Calculations on CsCrP2S7 (C2, No. 5) with r²SCAN+rVV10 yield a highest spin moment of any atom of 2.833 μ_B. With DFT (PBEsol), we obtain for the (001) surface plane of MgV4S8 (magnesium vanadium sulfide) (F-43m, No. 216) (9.7-Å-thick slab) a highest spin moment of any atom of 1.449 μ_B. Calculations on a Br atom occupying an O lattice site (site 4 of 4) in Ba2VO4 (barium vanadium oxide) (P2_1/c, No. 14) (1 of 16 replaced) with r2SCAN meta-GGA (remark: doubtful: two programs disagree under PBEsol) yield a highest spin moment of any atom of 1.223 μ_B. Calculations on intermetallic Mg3Sc4Rh (P4/mmm, No. 123) with DFT-LDA (remark: doubtful: a missing or small moment may come from starting with too little spin, or none) yield a highest spin moment of any atom of 0.001 μ_B. With DFT (PBEsol), we obtain for the (110) surface plane of Cr3GaC (chromium gallium carbide) (Cmcm, No. 63) (10.9-Å-thick slab) (remark: doubtful: differences from other cells or methods may come from unequal k-meshes, smearings or other settings) a highest spin moment of any atom of 1.844 μ_B. With HISS, we obtain for Cu2Cr3TaS8 (copper chromium tantalum sulfide) (P2/m, No. 10) (remark: not the ground state) a highest spin moment of any atom of 2.924 μ_B. Calculations on the (11-20) BaRhTeO6 surface (P312, No. 149) (5.2-Å-thick slab) with r2SCAN meta-GGA yield a highest spin moment of any atom of 0.429 μ_B. Calculations on SrGd2O4 (Fd-3m) with DFT (PBEsol) yield a highest spin moment of any atom of 6.853 μ_B. When SrGd2O4 (Pnma) is measured, the ordered moment is 6.8 μB (for Gd, 1.6 K, powder neutron diffraction). Calculations on the (110) intermetallic NbFe2In surface (Fm-3m, No. 225) (4.3-Å-thick slab) with HISS yield a highest spin moment of any atom of 3.289 μ_B. With DFT (PBEsol), we obtain for a Se atom occupying a P lattice site in a sheet of CaPS3 (1 of 6 replaced) (remark: doubtful: the cell's symmetry or starting geometry may have kept it from a lower structure) a highest spin moment of any atom of 0.132 μ_B. Calculations on a N atom occupying an O lattice site (next to 1 Co, 1 Cu and 2 Ni) in CuCoNiO4 (copper cobalt nickel oxide) (Imma, No. 74) (1 of 16 replaced) with r²SCAN+rVV10 (remark: doubtful: the cells may be in different spin or electronic states, so their differences needn't come from the stated change) yield a highest spin moment of any atom of 0.725 μ_B. Calculations on the (10-11) corundum-type V2O3 surface (7.9-Å-thick slab) with HSE06 hybrid DFT yield a highest spin moment of any atom of 1.986 μ_B. With AM05, we obtain for CsKOs2F12 (R-3m) a highest spin moment of any atom of 2.163 μ_B. With LDA+U, we obtain for the (001) surface of Al2V2O7 (C2/c) (4.8 Å film) a highest spin moment of any atom of 1.010 μ_B. With BEEF-vdW, we obtain for Cs3CoCl5 (I4/mcm) a highest spin moment of any atom of 2.446 μ_B. As measured, it has an ordered moment of 3.2 μB (tetragonal, for Co, neutron diffraction). Calculations on the (110) surface plane of Rb2NaRuF6 (rubidium sodium ruthenium fluoride) (Fm-3m, No. 225) (9.0-Å-thick slab) with r2SCAN meta-GGA yield a highest spin moment of any atom of 0.704 μ_B. Calculations on Ni substituting for Co in Co3CuS8 (R-3) (1 in 6) with HISS yield a highest spin moment of any atom of 1.448 μ_B. Calculations on Ba2SrFe2PbO9 (P-3m1, No. 164) with HSE06 hybrid DFT yield a highest spin moment of any atom of 3.728 μ_B. Calculations on the (11-20) surface plane of BaV2F6 (barium vanadium fluoride) (P-31m, No. 162) (11.0-Å-thick slab) with r2SCAN meta-GGA (remark: not the ground state) yield a highest spin moment of any atom of 2.427 μ_B. With r2SCAN meta-GGA, we obtain for InCrO2 (indium chromium oxide) (R-3m, No. 166) a highest spin moment of any atom of 2.602 μ_B and an electron spin polarization in an energy window around E_F of -8.50 %. Calculations on Sc2VAlO6 (scandium vanadium aluminum oxide) (R3, No. 146) with TASK yield a highest spin moment of any atom of 1.928 μ_B. With DFT (PBEsol), we obtain for a F atom occupying an O lattice site (site 5 of 8) in SrUSe2O8 (P-1, No. 2) (1 of 16 replaced) (remark: doubtful) a highest spin moment of any atom of 0.133 μ_B. Calculations on a Re atom occupying a Sc lattice site in rock-salt ScN (1 of 16 replaced) with r2SCAN meta-GGA (remark: doubtful) yield a highest spin moment of any atom of 1.170 μ_B. Calculations on Ba2UMnO6 (barium uranium manganese oxide) (Fm-3m, No. 225) with r2SCAN meta-GGA yield a highest spin moment of any atom of 4.282 μ_B. With r2SCAN meta-GGA, we obtain for the (001) surface plane of HfFe4Ge6 (hafnium iron germanide) (I-42m, No. 121) (4.3-Å-thick slab) a highest spin moment of any atom of 2.801 μ_B. Calculations on Sr2Cu2CoO2Se2 (I4/mmm, No. 139) with HSEsol yield a highest spin moment of any atom of 2.691 μ_B. Calculations on a neutral O vacancy in Sr2Fe2OS2F2 (I4/mmm) (36-atom cell) with HSE06 hybrid DFT yield a highest spin moment of any atom of 3.570 μ_B. With r²SCAN+rVV10, we obtain for CsMoO3 (cesium molybdenum oxide) (P2_1/m, No. 11) a highest spin moment of any atom of 0.910 μ_B. Calculations on CaEuPBr (P2/m) with PBEsol+SOC yield a highest spin moment of any atom of 6.516 μ_B and a magnitude of the largest atomic orbital magnetic moment of 0.339 μ_B. With HSE06 hybrid DFT, we obtain for the (11-20) surface of CsYMnBr6 (P312) (10.5 Å film) a highest spin moment of any atom of 4.662 μ_B. Calculations on VMo2CrO6 (R3) with r²SCAN-L (remark: doubtful) yield a highest spin moment of any atom of 1.900 μ_B. Calculations on Br substituting for O in CaAcOsO6 (P312) (1 in 18) with DFT (PBEsol) (remark: doubtful: two programs disagree under PBEsol) yield a highest spin moment of any atom of 0.969 μ_B.